crystal, space group, case, theory, result, measured
OsIr3PtBe3, "P4mm, No. 99", -, time-dependent r²SCAN, main peak of electron energy loss by TDDFT 28.6 eV, -
BaNi2P2, "I4/mmm, No. 139", -, r²SCAN+rVV10, energy of formation -0.9 eV/atom, -
lithium nitride hydride, "P3m1, No. 156", -, r2SCAN, energy of formation -0.4 eV/atom, -
NbRhP, "Pnma, No. 62", -, r2SCAN, net moment 0.0 μB/atom, -
RhPd4InSe, "P4/mmm, No. 123", -, PBEsol, calculated band gap 0.0 eV, -
Hg3GeF6, C2/m, -, r²SCAN with independent particles and HSE06's gap, spread of the onset of absorption between polarisations 0.69 eV, -
Y3Cu4Ge4, Immm, "wavelength: 300, thickness: 10", PBEsol, chroma C* 3; share of sunlight that a flat surface absorbs 49 %; transmittance of daylight through a film 10 nm thick 25 %; width of the hyperbolic range of photon energy 0.00 eV; contrast of the reflectance between polarisations at 300 nm 12 points, -
YSbTe4, P4/nmm, -, r²SCAN+rVV10, density 6.69 g/cm³; energy above competing phases 54 meV/atom; cohesive energy 3.57 eV/atom; states at Fermi level 0.27 per eV per atom, -
LiNi3O4, "Pm-3m, No. 221", -, r2SCAN, net moment 0.0 μB/atom, -
GaNH2, "P-3m1, No. 164", -, r²SCAN+D4, energy of formation -0.3 eV/atom, -
Zr2PN, "P6_3/mmc, No. 194", -, "PBEsol, fully quasi-harmonic", mean linear thermal expansion at 300 K in the full quasi-harmonic approximation by PBEsol 6.7 10⁻⁶/K, -
InHfS4Cl, Pmmn, -, HSE06, calculated band gap 2.0 eV, -
Na2TiOBr4, "Imm2, No. 44", -, r2SCAN, "electronic permittivity 3.28; lowest optical vibration 32 cm⁻¹; highest vibration at Γ, with the longitudinal shift 832 cm⁻¹; frequency of Na in step with its own copies 143 cm⁻¹", -
Nb2CN, P4/mmm, -, r2SCAN, width of the hyperbolic range of photon energy 0.00 eV; chroma C* 25; lightness L* 89; redness a* -1; yellowness b* 25; least plasma energy over polarisations 8.47 eV, -
Ag5SbS4, Cmc21, -, r2SCAN, calculated band gap 1.0 eV, "band gap = 1.62 eV (stephanite, powder, diffuse reflectance spectroscopy)"
SrZn2P2, "P-3m1, No. 164", -, r²SCAN+rVV10, "lowest optical vibration at Γ 87 cm⁻¹; highest vibration at Γ, with the longitudinal shift 326 cm⁻¹", -
RuTeSe, "P2_13, No. 198", -, r2SCAN, "electronic permittivity 16.77; lowest optical vibration at Γ 116 cm⁻¹; highest vibration at Γ, with the longitudinal shift 278 cm⁻¹; mean frequency of the polar vibrations 214 cm⁻¹", -
Ba2Mg2Hg, "I4/mmm, No. 139", -, r2SCAN, calculated band gap 0.0 eV, -
CdInCl3, Pnma, -, HSE06+D3, calculated band gap 3.4 eV, -
tantalum carbide, "P6_3/mmc, No. 194", -, "r²SCAN, from the optical spectrum", plasma energy of the free electrons 3.96 eV, TaC (Fm-3m): plasma energy = 7.9 eV (fit to optical phase data)
clinopyroxene ZnSiO3, C2/c, -, r²SCAN+rVV10, volume 11 Å³/atom, volume = 11.05 Å³/atom (diffraction)
Th2Zn, I4/mcm, -, PBEsol, ratio of the highest to the lowest resistivity by direction 1.84; phonon-limited resistivity at 300 K along the best direction 22.77 μΩ cm; resistivity at 300 K of a square wire 8 nm wide 31.2 μΩ cm; Drude lifetime of the electrons at 300 K 7.6 fs; plasma energy in PBEsol 4.44 eV; phonon-limited resistivity at 77 K by Ziman's formula 7.11 μΩ cm, -
Zr3Ti3PtBi2, "P-62m, No. 189", -, PBEsol, phonon-limited resistivity at 300 K along the best direction 53.14 μΩ cm; ratio of the highest to the lowest resistivity by direction 3.83; phonon-limited resistivity at 77 K by Ziman's formula 19.76 μΩ cm; rise of the phonon-limited resistivity with temperature at 300 K 0.352 % per K; Drude lifetime of the electrons at 300 K 6.2 fs; plasma energy in PBEsol 2.74 eV, -
BaPbF6, R-3, -, r²SCAN+rVV10, largest Brillouin figure n⁷p²/ρv 68.9 10⁻⁹ m² s/kg; change of the mean refractive index with pressure 9.08 10⁻³ per GPa; largest stress-optic coefficient 3.5 per TPa; largest acousto-optic figure of merit for longitudinal sound 3.77 10⁻¹⁵ s³/kg, -